DFT results

- SrCuSi (P213): r2SCAN, from the optical spectrum Drude plasma energy ħω_p 1.55 eV
- cubic InPb$_3$ (Pm$\bar{3}$m, #221): PBEsol with the coupling to phonons, with spin-orbit coupling electronic specific heat coefficient γ including spin-orbit coupling 17.82 mJ/(mol K²)
- TiO$_2$(H): hybrid DFT (HSE06) theoretical smallest direct gap 4.25 eV; vs experiment: TiO2 (anatase, I41/amd): smallest direct gap 3.98 eV (experiment quoted from earlier work)
- FeNiP4 (P21): DFT (r2SCAN) V/N 13.2 Å^3/atom
- L10 CuAu: DFT (r2SCAN) calculated density 14.89 g/cc, energy above the convex hull of competing phases -8 meV/atom, cohesion energy 3.71 eV per atom, total DOS at the Fermi energy 0.28 per eV per atom; vs experiment: CuAu (tetra-auricupride, P4/mmm): density 15.03 g/cm³
- Mg2Zn3Ga (P63/mmc): r2SCAN, from the optical spectrum Drude plasma energy ħω_p 5.84 eV
- orthorhombic ScNbB$_3$ (Cmcm, #63): DFT (r2SCAN) calculated density 5.38 g/cc, energy above the convex hull of competing phases 26 meV/atom, cohesion energy 6.67 eV per atom, total DOS at the Fermi energy 0.29 per eV per atom
- BaAcIn6 (Fm-3m), wavelength: 633, thickness: 10: PBE, for the best-conducting or the mean polarisation lowest plasmon energy (best-conducting or mean polarization) 10.43 eV
- monoclinic K$_2$Si$_2$O$_5$ (C2/c, #15), gap: G0W0: the Bethe-Salpeter equation (on r2SCAN's bands) E$_b$^BSE (lowest singlet exciton) 1.132 eV, energy of the first bright exciton relative to the lowest singlet exciton 0.000 meV, energy spacing from the lowest singlet exciton (S$_1$) to the first nondark one 0.000 meV, total oscillator strength of the lowest bright exciton 0.39 per nm³, f$_{osc}$ (first bright exciton, optimal polarization) 1.2 per nm³, E(S$_1$) − E(T$_1$) 163.8 meV
- monoclinic Bi$_2$HgSe$_2$Br$_4$ (C2/m, #12): DFT (r2SCAN) V/N 30.5 Å^3/atom
- orthorhombic TmAu$_3$ (Pmmn, #59): DFT (r2SCAN) calculated density 16.48 g/cc, energy above the convex hull of competing phases -14 meV/atom, total DOS at the Fermi energy 0.31 per eV per atom
- orthorhombic RbNaZn$_2$P$_2$ (Pmma, #51): rev-vdW-DF2 ΔE$_f$ -0.42 eV per atom
- orthorhombic PtRhO$_4$ (Cmmm, #65): DFT (r2SCAN) (remark: the magnetic order is undecided) net magnetic moment μ 0.15 μ_B/atom
- tetragonal NaAgSr$_2$O$_4$ (P4/mmm, #123), temperature: 300: Boltzmann equation in PET-MAD (on a structure that the potential relaxed and DFT didn't) average lattice thermal conductivity at 300 K from the Boltzmann transport equation with a machine-learned potential 4.30 W/m-K, lattice thermal conductivity along the most conductive direction at 300 K from the Boltzmann transport equation with a machine-learned potential 5.00 W/m-K, smallest eigenvalue of κ$_{lat}$ (ML potential, phonon BTE, T = 300 K) 3.90 W/m-K, ratio of κ$_L$ along the most conductive direction to that along the least conductive at 300 K (Boltzmann transport, ML interatomic potential) 1.29, κ$_L$,avg (300 K, isotopically pure, BTE, MLIP) 4.30 W/m-K, average fractional linewidth Γ/ω at T = 300 K from the phonon BTE with an ML potential 3.9 %
- tetragonal SrBeI$_4$ (I4$_1$/a, #88): r2SCAN+rVV10 heavier-carrier mean m* 1.86 m0, electron–hole mass asymmetry (larger mean mass divided by smaller) 2.73
- trigonal In$_2$PSBr (P3m1, #156): r2SCAN+rVV10 calculated density 4.46 g/cc, energy above the convex hull of competing phases 66 meV/atom, cohesion energy 3.28 eV per atom